Calculated properties

Task: estimate the r2SCAN+rVV10 result for ordered Mo0.75W0.25S2 in Imm2, No. 44 (remark: doubtful).
Answer: mean electron mass 0.63 m_e

Q: What does GGA-PBEsol give for NaScTe2 in I4/mcm, No. 140?
A: The volume is 29.8 Å³/atom.

Q: What does GGA-PBEsol give for ScBi2FeO6 in R3, No. 146 (+2% biaxial strain in (0001), no Poisson relaxation) (remark: not the ground state)?
A: The theoretical band gap is 0.95 eV.

Task: estimate the GGA-PBEsol result for Mg4PTe2Br in Pmm2.
Answer: energy of formation -0.79 eV/atom

Task: estimate the mBJ result for In2SiGeO7 in Cm (on the lattice of Y2SiGeO7).
Answer: mean electron mass 0.38 m_e

Task: estimate the r²SCAN result for OsNi2GaO6 in P21/c, No. 14.
Answer: net moment 0.00 μB/atom

Q: What does PET-OMat-S (machine-learned potential) give for hexagonal nickel selenide in P63/mmc, No. 194 (at 2.5 GPa) (remark: without LO-TO splitting)?
A: The top optical phonon is 233 cm-1.

Q: What does SevenNet-l3i5 (machine-learned potential) give for CuAu-I ordered InGaAs2 in P-4m2 (+1.5% biaxial strain in the (001) plane, other dimensions held)?
A: The energy relative to the unstrained cell is 4.240 meV/atom and the mean in-plane stress, positive in tension is 1.640 GPa.

Task: estimate the HSE result for hexagonal indium nitride.
Answer: theoretical band gap 0.72 eV
As measured, InN (P63mc) has a band gap of 0.7 eV (approximate).

Q: What does GGA-PBEsol give for ScCd2 in P6/mmm, No. 191 (at 3 GPa)?
A: The density of states within about 0.2 eV of the Fermi level is 0.710 states/eV per atom and the mean Fermi velocity is 4.959 10⁵ m/s.

Q: What does GGA-PBEsol give for Cu2InGaTe4 in I-4 (-1.5% uniaxial strain along [001])?
A: The theoretical smallest direct gap is 0.243 eV.
Measurements on Cu2InGaTe4 (alloy, I-42d) find a band gap of 1.27 eV (film, optical absorption).

Q: What does PET-MAD-S 1.6+D3(BJ) (machine-learned potential) give for W4S3Se5 in P3m1 (+2% biaxial strain in the (0001) plane)?
A: The volume is 20.3 Å³/atom.

Q: What does GGA-PBE give for a 2D sheet of WSSe?
A: The theoretical smallest direct gap is 1.699 eV.

Q: What does GGA-PBEsol give for Ba3SrTa2O9 in P-3m1 (+0.8% biaxial strain in the (11-20) plane)?
A: The volume is 15.5 Å³/atom.
When unstrained Ba3SrTa2O9 (P63/mmc) is measured, the volume is 16.34 Å³/atom (diffraction).

Task: estimate the GGA-PBEsol result for Ge2N2O in Cmc21, No. 36 (cell parameters taken from Ti2N2O).
Answer: shear modulus (Hill average) 63.23 GPa, Young's modulus (Hill average) 150.8 GPa, Poisson's ratio (Hill average) 0.193, longitudinal speed of sound in a polycrystal 6.548 km/s and transverse speed of sound in a polycrystal 4.041 km/s

Task: estimate the r²SCAN result for ordered Ga0.5Al0.5N in P3m1, No. 156 (uniaxial strain ∥ [0001]: -2.25%, transverse dimensions constant).
Answer: theoretical band gap 3.37 eV